DFT results

CaZn3Ga in I4mm
functional: PET-OMat-S (machine-learned potential)
lowest Γ-point phonon frequency excluding acoustic modes (imaginary reported as negative): 59.98 cm⁻¹

InAl3P3As in Pm
functional: HSE06
density ρ: 3.386 g/cm^3
⟨d_NN⟩: 2.398 Å
cell length a: 6.513 Å
unit-cell parameter b: 3.972 Å
unit-cell edge length c: 6.892 Å
β angle of the conventional unit cell: 90.05 °

HfRu2B2 in I4/mmm, external pressure of 12 GPa
functional: optB88-vdW
volume: 12 Å^3/atom

B2 LuZn
functional: MACE-MPA-0 (machine-learned potential)
volume: 21 Å^3/atom
measured: volume 21.27 Å³/atom (diffraction)

Cu2GaAlO4 in P-3m1
functional: PBEsol
lowest Γ-point phonon frequency excluding acoustic modes (imaginary reported as negative): 60.91 cm⁻¹
average electronic part of the relative permittivity: 5.787
directionally averaged lattice thermal conductivity κ_L at 300 K: 36.05 W m-1 K-1
lattice thermal conductivity perpendicular to the c axis at 300 K: 30.19 W m-1 K-1
κ_L,c(300 K): 47.78 W m-1 K-1
direction-averaged lattice contribution to the thermal conductivity at 300 K with every element isotopically pure: 36.61 W m-1 K-1

SrSc2O4 in C2/m
functional: r2SCAN+D3(BJ)
ΔH_f: -3.5 eV per atom

La4PAsSb2 in P2/m, uniaxial [001] strain of +0.5%
functional: r2SCAN
maximum first-shell bond length around arsenic: 3.118 Å
mean lateral strain ε_lat: -0.141 %

zinc-blende boron monophosphide in F-43m
functional: LDA
theoretical band gap: 1.2 eV
measured: band gap 2.1 eV (indirect)

HfSnTe3S in P-1
functional: HSE06+D3(BJ)
theoretical band gap: 0.0 eV

WV2C3 in Amm2
functional: r2SCAN
ΔH_f: -0.2 eV per atom

In5NP4 in R3m, uniaxial [0001] strain of +3%
functional: r2SCAN
lowest Γ-point phonon frequency excluding acoustic modes (imaginary reported as negative): 38.98 cm⁻¹

BaSr2S3 in P-3m1
functional: HSE06
theoretical E_g (direct): 3.644 eV

YZrCu2Sn2 in P-6m2
functional: r2SCAN
ΔH_f: -0.5 eV per atom

LiHgBiF6 in P3, uniaxial [0001] strain of -0.5%
functional: r2SCAN
mean lateral strain ε_lat: 0.210 %

ScGa2AlO6 in C2/m
functional: r2SCAN
electron effective mass: 0.37 m0

B3N2As in P3m1
functional: PBEsol
remark: without LO-TO splitting
ω_max(Γ): 1049 cm⁻¹

WMo8 in I4/mmm, +2.4% biaxial strain in the (100) plane
functional: EAM (force field)
volume: 16 Å^3/atom

ordered Sn0.5Ge0.5O in Pc
functional: LDA
energy relative to the composition-weighted average of GeO and SnO in their Pca21 forms: -8.427 meV atom⁻¹
ω_max(Γ) of the simulation cell: 556.5 cm⁻¹

bismuth orthophosphate (BiPO4) in Cmcm, external pressure of 4 GPa
functional: MVS
theoretical band gap: 4.6 eV
measured: BiPO4 (phase not stated) at ambient pressure: band gap 3.7 eV

TaRh2B4 in Immm, uniaxial [001] strain of +1.5%
functional: SOGGA11
volume: 10 Å^3/atom

Hf5Pd in P4/mmm
functional: HSE06
theoretical band gap: 0.0 eV

ordered SrI0.5Br1.5 in P-4m2
functional: r2SCAN+D3(BJ)
remark: doubtful: it includes the strain energy of another functional's geometry
ΔH_f: -2.5 eV per atom

iron monoboride (FeB) in Cmcm
functional: vdW-DF2
density of states N(E) averaged over approximately E_F ± 0.2 eV: 0.822 states/eV per atom
mean Fermi speed: 2.699 10⁵ m/s
spin polarization P close to the Fermi level: -45.48 %
maximum local spin moment: 1.482 μ_B
measured: FeB (Pnma): ordered moment 1.1 μB (for Fe, 4 K, magnetisation)

CrVCoSi in F-43m
functional: r2SCAN
remark: without LO-TO splitting
ω_max(Γ): 369 cm⁻¹